Calculated properties

sulphur (space group P3_221, trigonal), at a pressure of 0.5 GPa | GW (G0W0 from PBE) | computed smallest direct gap: 3.640 eV
Ag2 Ge1 Hg1 S1 Se3 (space group Cm, monoclinic) | MS2 (remark: doubtful: the gap is so narrow that the bands may be crossed or inverted) | computed smallest direct gap: 0.069 eV
O9 Pb1 Ti4 (space group C2, monoclinic), keeping the PbGe4O9 lattice | evGW@r2SCAN | computed smallest direct gap: 5.766 eV
LN-type zinc metatitanate | DFT-PBEsol | computed smallest direct gap: 2.876 eV [observed: ZnTiO3 (R-3): band gap 3.1 eV]
F2 O3 Te2 (space group P-1, triclinic), +2.4% [100] uniaxial strain | DFT-r2SCAN | computed smallest direct gap: 3.974 eV
brownmillerite Sr2In2O5, (100) in-plane biaxial strain of -0.8% | PBE0 | computed smallest direct gap: 2.986 eV
beryllia (space group Fm-3m, cubic) | HSE06@PBE | computed smallest direct gap: 10.66 eV [observed: BeO (P63mc): band gap 10.5 eV (300 K, average over anisotropy)]
Ba1 Hf2 O6 Pb1 (space group Fm-3m, cubic) | DD-PBE0 | computed smallest direct gap: 4.791 eV
Al2 Ga2 P3 Sb1 (space group Cm, monoclinic) | r2SCANh | computed smallest direct gap: 1.636 eV
B1 Ba1 Ga1 O4 (space group Pnma, orthorhombic), keeping the PbGaBO4 lattice | GW (G0W0 from r2SCAN) | computed smallest direct gap: 5.449 eV
ZnS (space group Cmcm) | DFT (LDA) | computed smallest direct gap: 2.034 eV [observed: ZnS (β, zincblende, F-43m): band gap 3.84 eV]
Ag2 Cs1 Rb1 S1 Se1 (space group Amm2, orthorhombic) | DFT-r2SCAN | computed smallest direct gap: 2.110 eV
magnesium metagermanate (space group P4mm, tetragonal) | DFT-HSE06 | computed smallest direct gap: 4.408 eV [observed: MgGeO3 (Pbca): optical gap 5.68 eV (polycrystal, 295 K, diffuse reflectance)]
Bi3 Cu1 Se7 Si1 (space group P6_3, hexagonal) | PBE0 | computed smallest direct gap: 2.675 eV
C2H4N4 (space group P2_1/c, monoclinic), at a pressure of 1.5 GPa | r2SCAN+D3(BJ) | computed smallest direct gap: 5.289 eV
yttrium pyrosilicate (space group P2_1/m, monoclinic), (001) in-plane biaxial strain of -2% | TASK | computed smallest direct gap: 7.733 eV
Se5 V2 (space group Pmmn, orthorhombic) | HSE06+D3(BJ) | computed smallest direct gap: 1.097 eV
Mg2HgZnS4 (space group I-42m) | r2SCANh | computed smallest direct gap: 2.794 eV
As1 Br1 Po1 (space group P3m1, trigonal) | HSE06+D3(BJ) | computed smallest direct gap: 0.408 eV | hole mass (harmonic mean over directions): 0.214 m_e
CuInSnS4 (space group Imma) | DFT-HSE06 | computed smallest direct gap: 1.520 eV [observed: CuInSnS4 (I-4): band gap 1.4 eV (nanostructure, UV-vis absorption)]
Ba6 Mo1 O12 W1 (space group R-3, rhombohedral) | DFT-HSE06 | computed smallest direct gap: 4.032 eV
yttrium orthovanadate (space group I4_1/amd, tetragonal), (100) in-plane biaxial strain of +1% | DFT-HSE06 | computed smallest direct gap: 4.523 eV | hole mass (harmonic mean over directions): 4.106 m_e | energy relative to the unstrained cell: 2.459 meV/atom | mean in-plane stress, positive in tension: 3.148 GPa [observed: unstrained YVO4 (I41/amd): band gap 3.78 eV (optical absorption)]
B20 RuGe | SCAN | computed smallest direct gap: 0.324 eV [observed: band gap 0.15 eV (B20 cubic, ceramic, electrical resistivity)]
Cl1 La1 Nb2 O7 Zn1 (space group P4/mmm, tetragonal) | DFT-HSE06 | computed smallest direct gap: 3.302 eV